Q: What does r2SCAN give for tetragonal Ca4Li2O9Si2 [I-42m, No. 121]?
A: The electronic part of the relative permittivity at the r²SCAN level is 3.02.

Q: What does PBE give for trigonal Ta2Ti [P-3m1, No. 164]?
A: The calculated band gap is 0.00 eV.

Q: What does r2SCAN with the coupling to phonons give for monoclinic Au2Pd [C2/m, No. 12]?
A: The γ (r2SCAN) is 2.43 mJ/(mol K²).

Task: estimate the r2SCAN+rVV10 result for tetragonal CaLiSb [P4/nmm, No. 129].
Answer: atomic volume 24.7 Å³ per atom

Task: estimate the r2SCAN result for rhombohedral CsWF7 (cesium heptafluorotungstate(VI)) [R3, No. 146].
Answer: high-frequency dielectric constant 2.24, lowest zone-center optical phonon frequency 42 cm⁻¹ and highest zone-centre phonon wavenumber with the longitudinal-optical (LO) correction 700 cm⁻¹

Task: estimate the derived from strained cells' stresses (r2SCAN+rVV10) result for rhombohedral NaSbTe2 [R-3m, No. 166] (temperature: 600, carriers: holes, doping: 19).
Answer: compressional wave speed cL 3.4 km/s

Task: estimate the HSE06 result for monoclinic Tl2Te3 (dithallium tritelluride) [C2/c, No. 15].
Answer: calculated min. direct gap 1.19 eV
As measured, it has a band gap of 0.7 eV.

Task: estimate the r2SCAN result for triclinic CF2O3RbSb [P1, No. 1].
Answer: formation energy per atom -1.99 eV/atom

Task: estimate the HSE06 result for tetragonal BaMgSe4Sn [I-4, No. 82].
Answer: calculated band gap 2.73 eV

Q: What does r2SCAN+rVV10 give for cubic LiMgRh [F-43m, No. 216]?
A: The magnetic moment per atom is 0.00 μB per atom.

Q: What does r2SCAN+rVV10 give for K13Na12Cl25 [C2/m]?
A: The atomic volume is 26.4 Å³ per atom.

Q: What does G₀W₀@r2SCAN give for monoclinic B2Na3O6Y [P21/c, No. 14]?
A: The lowest direct r2SCAN+G0W0 bandgap is 6.69 eV and the Eg,dir − Eg (G0W0 on r2SCAN) is 0.00 eV.

Q: What does r2SCAN give for cubic ReTcV2 [Fm-3m, No. 225]?
A: The atomic volume is 13.7 Å³ per atom.

Q: What does r2SCAN give for tetragonal MgSiZn [P4/nmm, No. 129]?
A: The magnetic moment per atom is 0.00 μB per atom.

Q: What does a learned potential, which relaxed it where DFT didn't give for tetragonal Na2Sb5 [P4/mbm, No. 127]?
A: The MLFF-relaxed volume is 26.00 Å³ per atom, the formation energy (MLIP relaxation, no DFT) is -0.122 eV/atom and the energy above the hull after geometry optimization with a machine-learning force field alone is 108 meV atom⁻¹.

Task: estimate the a calculation of effective masses (r2SCAN on HSE06's structure, without spin-orbit coupling) result for layered perovskite K2O7SrTa2 (remark: or more).
Answer: maximum directional electron effective mass 50 m_e

Task: estimate the r2SCAN+D4 result for orthorhombic Cl9PTe [Ima2, No. 46].
Answer: atomic volume 28.2 Å³ per atom
Measurements on it find a volume of 28.65 Å³/atom (diffraction).

Task: estimate the r2SCAN+rVV10 result for SrMg2Bi2 [P-3m1] (remark: with a line 82% as strong at 210 cm⁻¹).
Answer: position of the strongest Raman peak 89 cm⁻¹

Q: What does PBEsol give for hexagonal RhSn [P-62m, No. 189]?
A: The intrinsic resistivity at 300 K is 6.2 micro-ohm cm.

Task: estimate the r2SCAN result for Li2ZnMo2N4 [P3m1].
Answer: magnetic moment per atom 0.00 μB per atom

Q: What does HSE06, on the structure from r2SCAN, of the electrons alone, at long wavelengths give for monoclinic Rb2WO4 (dirubidium tungstate) [C2/m, No. 12]?
A: The n_HSE06 is 1.577 and the HSE06-calculated refractive-index anisotropy Δn is 0.013.

Task: estimate the r2SCAN+rVV10 result for cubic AcAs [Fm-3m, No. 225].
Answer: atomic volume 33.0 Å³ per atom

Q: What does r2SCAN, static, by perturbation theory give for triclinic H2ILuO5 [P1, No. 1]?
A: The static Kurtz–Perry effective NLO coefficient dKP is 3.72 pm/V and the largest zero-frequency second-harmonic coefficient d for co-polarized fields is 6.27 pm/V.

Q: What does r2SCAN give for PbPdF4 [I4/mcm]?
A: The atomic volume is 15.6 Å³ per atom.

Q: What does r2SCAN give for WMoO6 [Pc]?
A: The low-frequency dielectric constant is 25.8.

Task: estimate the r2SCAN+rVV10 result for tetragonal CdCeO8P2 [I-4m2, No. 119].
Answer: density ρ 5.05 g/cc, formation energy with respect to competing phases -39 meV atom⁻¹ and cohesive energy 5.66 eV/atom

Q: What does r2SCAN give for orthorhombic BLa3S6 [Cmc21, No. 36]?
A: The high-frequency dielectric constant is 5.89, the lowest zone-center optical phonon frequency is 58 cm⁻¹, the highest zone-centre phonon wavenumber with the longitudinal-optical (LO) correction is 587 cm⁻¹ and the mean wavenumber of the polar vibrational modes is 156 cm⁻¹.

Task: estimate the HSE06 result for rhombohedral La2O5Th [R-3m, No. 166].
Answer: calculated band gap 5.55 eV

Task: estimate the r2SCAN result for SrCa7Pd2 [C2/m].
Answer: total solar absorptance of a smooth, flat surface 30 %, localized surface plasmon resonance quality factor −ε1/ε2 at 633 nm 1.63, optical reflectivity at a wavelength of 633 nm 74 %, luminous transmittance in daylight (10 nm film) 60 %, reflectance contrast between polarisations at 633 nm 9 points and average interband ε2 from 800 to 2500 nm 35.9

Q: What does r2SCAN give for rhombohedral BaTeO3 (barium tellurite) [R3m, No. 160]?
A: The atomic volume is 18.5 Å³ per atom.
Experimentally, BaTeO3 (P21/m) has a volume of 18.76 Å³/atom (diffraction).

Q: What does r2SCAN+rVV10 give for CaInSe [P4/nmm]?
A: The atomic volume is 26.5 Å³ per atom.

Task: estimate the HSE06 result for orthorhombic AgCs2I5 [Pmm2, No. 25].
Answer: calculated min. direct gap 1.55 eV